[HSE06+D3] triclinic C51H33Cl3O4S4 (space group P1, no. 1): unit-cell edge length a = 8.931 Å, b lattice parameter = 9.294 Å, cell length c = 13.49 Å, calculated density = 1.520 g/cc, average nearest-neighbour interatomic distance = 1.201 Å, minimum first-shell distance around C = 1.081 Å; vs lab value: a = 8.976, b = 9.301, c = 13.594 Å (single crystal, 150 K, single-crystal X-ray diffraction, on the paper's own axes)
[SevenNet-l3i5 (machine-learned potential)] tetragonal TbMg4La3 (space group P4/mmm, no. 123) (remark: without LO-TO splitting): ω_max(Γ) = 172 cm^-1
[r2SCAN meta-GGA] MnFeGe (space group Pmmn), +0.8% biaxial strain in the (001) plane: DOS within ~0.2 eV of EF = 0.488 states/eV per atom, spin polarisation near the Fermi level = -35.18 %, largest atomic spin magnetic moment = 3.427 Bohr magnetons, orbital magnetic moment μL of the most magnetic species = 0.018 Bohr magnetons, energy relative to the unstrained structure = 1.094 meV/atom, mean biaxial stress (tension positive) = 1.333 GPa
[DFT-LDA] β-moly disilicide (space group P6_222, no. 180): cell volume per atom = 13.0 Å^3/atom; vs lab value: MoSi2 (I4/mmm): volume 13.42 Å³/atom (diffraction)
[r2SCAN+rVV10] SnTe2 (space group P63mc): DOS within ~0.2 eV of EF = 0.347 states/eV per atom
[r2SCAN meta-GGA] monoclinic Tl5AlAu6Ba2 (space group Pm, no. 6): enthalpy of formation = -0.41 eV per atom
[GFN1-xTB (tight binding)] rhombohedral NbS2 (niobium(IV) sulfide) (space group R-3m, no. 166): DOS within ~0.2 eV of EF = 1.083 states/eV per atom, avg. Fermi velocity vF = 1.952 10⁵ m/s
[HSE06+D3(BJ)] HCl3 (space group P21/m): threshold energy for strong absorption (10 per micrometer) = 4.553 eV, reflectivity at 589 nm = 7.491 %, RI at 589 nm = 1.754, absorption index k at 589 nm = 0.000, RI at 193 nm = 1.653, absorption index k at 193 nm = 0.037
[HSE06 hybrid DFT] hexagonal Zr2SiC (space group P6_3/mmc, no. 194): enthalpy of formation = -0.89 eV per atom
[r2SCAN-L] monoclinic FePS4 (space group C2/m, no. 12): DOS within ~0.2 eV of EF = 0.143 states/eV per atom, spin polarisation near the Fermi level = -96.91 %, largest atomic spin magnetic moment = 1.004 Bohr magnetons
[PBEsol+DMFT] hexagonal In3PtPd2Ti3 (space group P-62m, no. 189): largest paramagnetic-state d-shell local moment at long times = 0.440 Bohr magnetons, largest instantaneous d-shell magnetic moment = 1.686 Bohr magnetons, quasiparticle mass enhancement 1/Z = 1.489
[PBEsol+SOC] tetragonal Al4Ti3 (space group I4/mmm, no. 139): DOS within ~0.2 eV of EF = 0.793 states/eV per atom
[GGA-PBEsol] tetragonal Sn2TeO5 (space group P-42_1c, no. 114): enthalpy of formation = -1.06 eV per atom
[DFT-LDA] TiIrCuIn (space group F-43m): DOS within ~0.2 eV of EF = 0.835 states/eV per atom, avg. Fermi velocity vF = 2.906 10⁵ m/s
[GGA-PBEsol] tetragonal Ag2Pd3 (space group P4/mmm, no. 123), +2% biaxial strain in the (001) plane: cell volume per atom = 15.5 Å^3/atom
[HISS] hexagonal Ni7Mo (space group P-6m2, no. 187): theoretical band gap Eg = 0.00 eV